According to PET-OMat-S (machine-learned potential), TiCoGa$_{2}$ (Cmcm) (in the unit cell of ZrCoGa$_{2}$) has a bulk modulus of 87 GPa.
At the v2-sregTM level, CoPd4Zn (P4/mmm) (at 12 GPa) shows a net moment of 0.43 μB/atom.
According to HSE, CdSnS (P3m1) (+1.2% (0001) biaxial strain) has a calculated band gap of 0.00 eV.
At the sX-LDA level, 4Hc-tantalum diselenide shows a density of states within about 0.4 eV of the Fermi level of 0.606 states/eV per atom.
At the PET-OMat-S (machine-learned potential) level, Al$_{2}$STe$_{2}$ (Imm2) shows a volume of 30.5 Å³/atom.
At the GGA-PBEsol level, ZrTa$_{2}$Mo$_{2}$C$_{5}$ (C2/m) (+3% (100) biaxial strain) shows a volume of 11.5 Å³/atom.
At the TASK level, RbYbSe$_{2}$ (P6$_{3}$/mmc) (remark: 4f levels left out) shows a calculated smallest direct gap of 4.261 eV.
According to MACE-MPA-0 (machine-learned potential), CaLa$_{2}$CoO$_{6}$ (R$\bar{3}$) has a shear modulus (Hill average) of 30.49 GPa, a Young's modulus (Hill average) of 83.78 GPa, an elastic constant C11 of 173.2 GPa, an elastic constant C12 of 89.10 GPa, an elastic constant C13 of 72.01 GPa and an elastic constant C33 of 183.7 GPa.
According to MACE-MPA-0 (machine-learned potential), AgPt4Zn3 (I4/mmm) has an energy of formation of -0.42 eV/atom.
According to LDA, ordered MgS$_{0.5}$Se$_{0.5}$ (P3m1) has a calculated band gap of 2.64 eV.
According to HSE03+SOC, La$_{2}$PdPtAu$_{2}$Al$_{4}$ (Amm2) has a calculated band gap of 0.00 eV.
At the LAK level, Pb5CdSeTe5 (P3m1) (on the lattice of Pb5ZnSeTe5) shows a calculated smallest direct gap of 1.427 eV.
At the r²SCAN level, Ta$_{2}$Nb$_{2}$MoP$_{5}$ (P$\bar{6}$m2) (P$\bar{6}$m2 atomic arrangement with 20% mixed pairs) shows a density of states within about 0.4 eV of the Fermi level of 0.285 states/eV per atom and an energy relative to the P-6m2 order with 13% unlike pairs of -3.576 meV/atom.
At the HSE level, Ta$_{3}$Ru$_{4}$Ti (I4/mmm) shows an energy of formation of -0.60 eV/atom.
At the HSE level, NiSn (C2/m) shows an energy of formation of -0.29 eV/atom. Experiment gives NiSn (phase not stated) a formation enthalpy of -62.7 kJ/mol (298 K).
According to LDA, SrPbMo$_{2}$O$_{8}$ (I$\bar{4}$) has a calculated smallest direct gap of 3.414 eV.
According to r2SCAN+D3(BJ), C$_{6}$H$_{4}$Br$_{2}$S (P2$_{1}$/c) (at a pressure of 0.5 GPa) has a volume of 13.6 Å³/atom. Experimentally, C6H4Br2S (P21/c) at ambient pressure has a volume of 14.62 Å³/atom (173 K, diffraction).
At the r²SCAN level, CaSiP$_{2}$O$_{8}$ (C2/c) (-2.4% [001] uniaxial strain) shows a longest distance from P to its first shell of neighbours of 1.553 Å and a mean transverse strain of 0.443 %.
At the EAM (force field) level, Pd$_{2}$Pt$_{3}$Ni$_{2}$ (I4mm) shows a lowest optical phonon at the zone centre (negative if imaginary) of 51.77 cm⁻¹.
At the MACE-MPA-0 (machine-learned potential) level, Hf8Ru3Zn (P4/mmm) shows an elastic constant C44 of 56.75 GPa, a Poisson's ratio (Hill average) of 0.328, a longitudinal speed of sound in a polycrystal of 4.162 km/s, a transverse speed of sound in a polycrystal of 2.106 km/s and an elastic Debye temperature of 263.7 K.
According to SevenNet-0 (machine-learned potential), Ba$_{4}$Co$_{2}$AuZn (P$\bar{6}$m2) has a volume of 39.3 Å³/atom.
At the B1WC level, AcCd$_{2}$BiO$_{6}$ (R3) (R3 atomic arrangement with 50% mixed pairs) (remark: doubtful: it includes the strain energy of another functional's geometry) shows an energy relative to the R3 order with 71% unlike pairs of -3.954 meV/atom.
At the GGA-PBEsol level, Ti$_{3}$Cu$_{4}$ (I4/mmm) (-2.4% (001) biaxial strain) shows a density of states within about 0.2 eV of the Fermi level of 0.522 states/eV per atom, a spin polarisation near the Fermi level of -1.20 %, a largest spin moment on one atom of 0.262 μB and an energy relative to the unstrained cell of 11.27 meV/atom. When unstrained Ti3Cu4 (I4/mmm) is measured, the ordered moment is 0.17 μB (single crystal, for Ti, 5 K, single-crystal neutron diffraction).
According to GGA-PBEsol, Pb$_{3}$Sn$_{2}$Se$_{2}$Te$_{3}$ (C2/m) has a lattice constant a of 14.65 Å, a lattice constant b of 4.417 Å, a lattice constant c of 10.79 Å, a density of 7.647 g/cm³, a mean distance to the nearest neighbour of 3.051 Å and a β of the conventional cell of 119.4 °.